First-principles data

| Compound | Space group | Case | Functional | Remark | Result | measured |
|---|---|---|---|---|---|---|
| rhombohedral FeLa2LiO6 | R-3, No. 148 | beryllium substituting for iron (BeFe), 1 of 4 replaced | DFT-r2SCAN | not the ground state; doubtful | substitution energy 3.06 eV | - |
| tetragonal NbPd12Sc3 | P4/mmm, No. 123 | - | SOGGA11 | - | DOS near E_F (about ±0.4 eV) 0.469 states/eV per atom | - |
| orthorhombic NiPt2Ta (100) surface | Pmmn, No. 59 | thickness t = 8.8 Å | EAM (force field) | - | surface energy σ 2.05 J m-2 | - |
| trigonal F9GaSc2 | P-3m1, No. 164 | - | DFT (LDA) | - | θ_D from the mean sound velocity 514.4 K | - |
| tetragonal Ge2MgNi9 | P4/mmm, No. 123 | - | DFT-r2SCAN | - | DOS near E_F (about ±0.4 eV) 0.628 states/eV per atom; spin polarization near the Fermi level -42.11 %; maximum site-projected spin moment 0.499 Bohr magnetons | - |
| monoclinic Al3As8In5 | Cm, No. 8 | - | DFT-HSE06 | - | calculated maximum bandgap in the neighbourhood of the Fermi energy 1.141 eV; calculated energy of the lowest unoccupied state relative to the highest occupied state 1.141 eV | - |
| tetragonal Mn2NbZr | P4/mmm, No. 123 | - | optPBE-vdW | - | total magnetic moment per atom 0.07 μB/atom | - |
| monoclinic Cu4Pd5Pt | P2/m, No. 10 | - | DFT-r2SCAN | doubtful: it includes the strain energy of another functional's geometry | alloy formation enthalpy from the R-3m parent compounds Pt3Cu2 and Pd3Cu2 -1.694 meV per atom | - |
| orthorhombic CuRh3Zn2 | Cmmm, No. 65 | - | DFT-HSE06 | - | calculated VBM–CBM gap 0.00 eV | - |
| triclinic HgPb3Se6Sn2 | P-1, No. 2 | aluminum substituting for lead (AlPb) (site 2 of 2), 1 of 9 replaced | rev-vdW-DF2 | - | DOS near E_F (about ±0.4 eV) 0.172 states/eV per atom | - |
| tetragonal AgAuSc (110) surface | P4/mmm, No. 123 | thickness t = 5.0 Å | r²SCAN+SOC | - | workfunction 3.91 eV | - |
| rhombohedral CdMgSeTe (11-20) surface | R3m, No. 160 | thickness t = 6.6 Å | GW (G0W0@PBEsol) | - | calculated VBM–CBM gap 3.52 eV | - |
| CaPd2GaGe | P4/nmm | - | DFT-HSE06 | - | DOS near E_F (about ±0.4 eV) 0.428 states/eV per atom | - |
| post-perovskite GeMgO3 | - | silver substituting for magnesium (AgMg), 1 of 6 replaced | DFT-HSE06 | - | calculated maximum bandgap in the neighbourhood of the Fermi energy 1.810 eV; calculated energy of the lowest unoccupied state relative to the highest occupied state 1.797 eV; net spin magnetisation per cell 1 Bohr magnetons; maximum site-projected spin moment 0.483 Bohr magnetons | undoped GeMgO3 (Pbca): optical gap 5.68 eV (polycrystal, 295 K, diffuse reflectance) |
| monoclinic AsMgPSi (010) surface | Cc, No. 9 | thickness t = 4.1 Å | HISS | - | VBM depth below vacuum 6.19 eV | - |
| monoclinic Al2AsGaSb2 | Cm, No. 8 | - | DFT-PBEsol | - | longitudinal sound velocity v_l (polycrystalline) 4.730 km s⁻¹; transverse sound velocity v_t of the polycrystalline aggregate 2.674 km s⁻¹; θ_D from the mean sound velocity 295.7 K | - |
| hexagonal AuCZr2 | P6_3/mmc, No. 194 | neutral missing carbon atom (VC), 32-atom simulation cell, with respect to the elemental phases | DFT-r2SCAN | - | defect formation enthalpy ΔH_f 2.54 eV | - |
| Ta2WMo8 | C2/m | (001) surface, 20.5 Å film | r²SCAN+SOC | - | DOS near E_F (about ±0.2 eV) 0.631 states/eV per atom | - |
| trigonal CSc2 | P-3m1, No. 164 | lutetium substituting for scandium (LuSc), 1 of 18 replaced | DFT-HSE06 | - | DOS near E_F (about ±0.4 eV) 0.548 states/eV per atom | - |
| orthorhombic AlIrO4 (100) surface | Cmmm, No. 65 | thickness t = 6.2 Å | DFT-r2SCAN | - | geometric slab thickness excluding atomic radii 5.627 angstrom; minimum distance between any two atoms 1.739 angstrom | - |
| tetragonal Al2Co3Cu | P4mm, No. 99 | neutral missing aluminum atom (VAl) (next to 4 Al, 9 Co and 1 Cu), calculated in a cell of 24 atoms | DFT-PBEsol | - | DOS near E_F (about ±0.4 eV) 0.924 states/eV per atom; spin polarization near the Fermi level -47.47 %; net spin magnetisation per cell 12.76 Bohr magnetons; maximum site-projected spin moment 1.452 Bohr magnetons | - |
| BrCl3O8U4 | - | two-dimensional (2D) nanosheet | optB86b-vdW+U+SOC | doubtful | conduction band minimum below the vacuum level 5.66 eV | - |
| hexagonal BiGa4N4Ti7 | P-6m2, No. 187 | middle impurity pair | DFT-HSE06 | - | DOS near E_F (about ±0.4 eV) 0.380 states/eV per atom | - |
| NiCu2Si | I-4m2 | neutral Ni vacancy, 32-atom cell | DFT (LDA) | - | DOS near E_F (about ±0.4 eV) 0.407 states/eV per atom | - |
| Ti4NbC4 | I4/m | B substituting for C, 1 in 16 | DFT-HSE06 | doubtful: it includes the strain energy of another functional's geometry | substitution energy 1.13 eV | - |
| tetragonal GeSY | I4/mmm, No. 139 | - | DFT-r2SCAN | - | cell volume per atom 21.0 Å³/atom | - |
| ZrTi3Ge2 | I4mm | (100) surface, 3.7 Å film | DFT-PBEsol | - | workfunction 3.78 eV | - |
| tetragonal AsBSi2 (110) surface | I-42d, No. 122 | thickness t = 9.0 Å | PBEsol+D3(BJ) | - | workfunction 4.48 eV | - |
| Sc4Co2Cu | R-3m | (0001) surface, 21.1 Å film | optB86b-vdW | doubtful: it includes the strain energy of another functional's geometry | surface energy σ 1.24 J m-2 | - |
| trigonal CdSeTe5Zn5 | P3m1, No. 156 | - | DFT-r2SCAN | - | a-axis lattice constant 4.317 angstrom; unit-cell parameter c 21.30 angstrom | - |
| tetragonal CoLaNiP2 (100) surface | I-4m2, No. 119 | thickness t = 7.6 Å | DFT-r2SCAN | - | total magnetic moment per atom 0.14 μB/atom | - |
| In4GaAs5 | I-4m2 | (100) surface, 8.5 Å film | DFT-r2SCAN | - | conduction band minimum below the vacuum level 3.97 eV | - |